Computed values

At the rVV10 level, a (001) film of Co (about 10 Å thick) shows a net magnetization of 1.67 μ_B/atom.

At the r2SCAN meta-GGA level, a (112̄0)-oriented surface of indium aluminum oxide InAlO₃ [R3c] (t_film = 7.8 Å) shows an electron affinity χ of 4.41 eV.

At the r²SCAN+rVV10 level, a (101)-oriented surface of thorium bismuth selenide ThBiSe [P4/nmm] (t_film = 11.6 Å) (remark: doubtful) shows a density of states within about 0.2 eV of the Fermi energy of 0.326 states/eV per atom.

According to HSE06 hybrid DFT, a sheet of orthorhombic GeS [Pnma] (1 layer) has an ionization potential (IP) of 5.38 eV. In the lab, GeS (orthorhombic (GeS-type, Pnma)) shows an ionisation energy of 5.7 eV (photoemission).

At the PBE+D3(BJ) level, an As atom occupying a S lattice site in 2H-molybdenum(IV) sulfide (doped at 1 in 16, biaxially strained by +0.75% in the (0001) plane) shows a theoretical maximum bandgap in the neighbourhood of the Fermi energy of 0.472 eV and a theoretical occupied-unoccupied gap of 0.000 eV.

According to DFT (PBEsol), a (0001)-oriented surface of Y₂O₃ (yttrium(III) oxide) [R3̄c] (t_film = 10.0 Å) has an E_surf of 1.53 J m⁻². As measured, Y2O3 (cubic, Ia-3) has a mean surface energy of 1.66 J/m² (surface enthalpy).

At the DFT (PBE) level, a (112̄0)-oriented surface of titanium tantalum silicide TiTaSi₂ [R3̄m] (t_film = 7.2 Å) shows a density of states within about 0.2 eV of the Fermi energy of 0.781 states/eV per atom.

According to DFT (PBEsol), TiSiO₄ (titanium orthosilicate) [I4₁md] has a ρ of 4.258 g/cm3, an average nearest-neighbor distance of 1.792 Å, a lattice constant a of 6.179 Å, a c-axis lattice parameter of 5.717 Å, an average distance between Ti and its 6 nearest neighbours of 1.940 Å and an average distance between Si and its 6 nearest neighbours of 1.812 Å.

At the DFT-LDA level, SeS (selenium monosulfide) [P4/mmm] (remark: doubtful: the cell and its end members may not have kept one structure) shows a ΔH_mix from the Pm3̄m end members S and Se of 18.08 meV per atom.

According to PBE+D3(BJ), the (100) ordered Mg₀.₂Cd₀.₈Se surface [I4̄m2] (t_film = 8.6 Å) has a theoretical smallest direct gap of 1.795 eV.

According to DFT (PBE), a N atom occupying an O lattice site (next to 1 Nb and 1 Ta) in tantalum niobium oxide TaNbO₅ [P2₁/m] (site fraction 1/20) has a total spin magnetic moment of the cell of 1 μ_B and a maximum site-projected spin moment of 0.518 μ_B.

At the DFT-LDA level, the (112̄0) Al₂AsInSb₂ surface [P3m1] (t_film = 4.4 Å) (remark: doubtful: it includes the strain energy of another functional's geometry) shows an E_surf of 0.55 J m⁻².

According to PBE0, a Sb atom occupying a Sn lattice site in BrCs₂I₅Sn [I4mm] (site fraction 1/4) (remark: doubtful) has a total spin magnetic moment of the cell of 0.995 μ_B.

At the r2SCAN meta-GGA level, a neutral Hg monovacancy (site 1 of 2) in cadmium mercury selenide CdHg₂Se₃ [P3m1] (supercell of 24 atoms) (remark: doubtful: the moment doesn't fit the electron count, so bands are partly filled on this k-mesh) shows a theoretical maximum bandgap in the neighbourhood of the Fermi energy of 0.245 eV and a theoretical occupied-unoccupied gap of 0.000 eV.

At the DFT (PBEsol) level, a W atom occupying a Ta lattice site (site 1 of 2) in yttrium scandium tantalum oxide YScTa₂O₈ [P2] (site fraction 1/4) shows a theoretical maximum bandgap in the neighbourhood of the Fermi energy of 3.207 eV and a theoretical occupied-unoccupied gap of 0.117 eV.

According to DFT (PBE), GaInPSb [R3m] has a lattice constant a of 4.286 Å and a c-axis lattice parameter of 21.43 Å.